Computed values

hexagonal BeLu2P2S [P-6m2]
functional: PBE
remark: without LO-TO splitting
highest optical phonon frequency at Γ: 915 1/cm

monoclinic CoPd2NiGe4 (cobalt palladium nickel germanide) [Pm]
functional: LDA
lowest Γ-point phonon frequency excluding acoustic modes (imaginary reported as negative): 89.61 1/cm

rhombohedral Ta4VC5 (tantalum vanadium carbide) [R-3m]
functional: SCAN
DOS within ~0.2 eV of EF: 0.368 states/eV per atom

Au5Sn [R32]
functional: LDA
mean atomic volume: 17.6 Å3/atom
experimental value: volume = 17.88 Å³/atom (diffraction)

trigonal intermetallic CoAlNi [P3m1]
functional: EAM (force field)
remark: doubtful: it relaxed to a cell whose proportions differ from the given one's by over 8%
mean atomic volume: 12.6 Å3/atom

hexagonal intermetallic LaAgZn [P-6m2]
functional: PET-OMat-S (machine-learned potential)
bulk elastic modulus: 50 GPa

monoclinic RuNbN2 (ruthenium niobium nitride) [P2/m]
functional: r²SCAN
DOS within ~0.4 eV of EF: 0.409 states/eV per atom

SrCaZr2O6 [Cmmm], on the lattice of BaCaZr2O6
functional: PBEsol
mh* (harmonic average over directions): 1.266 m₀

monoclinic TiSi2O6 [C2]
functional: PBE
calculated VBM–CBM gap: 4.12 eV

hexagonal TiC (titanium carbide) [P63mc]
functional: MACE-MPA-0 (machine-learned potential)
mean atomic volume: 11.2 Å3/atom
experimental value: TiC (Fm-3m): volume = 10.13 Å³/atom (diffraction)

orthorhombic ordered PtGe0.5Si0.5 [Pmn21], +1.5% uniaxial strain along [010]
functional: PBEsol
lattice parameter a: 3.598 Å
unit-cell parameter b: 5.791 Å
unit-cell parameter c: 5.985 Å
mass per unit volume: 13.07 g cm⁻³
⟨dNN⟩: 2.466 Å
shortest Ge nearest-neighbour distance: 2.507 Å

tetragonal Nd2NiO4 (neodymium nickel oxide) [I4/mmm], -1% biaxial strain in the (110) plane
functional: PBEsol
magnetization M: 0.75 μB/atom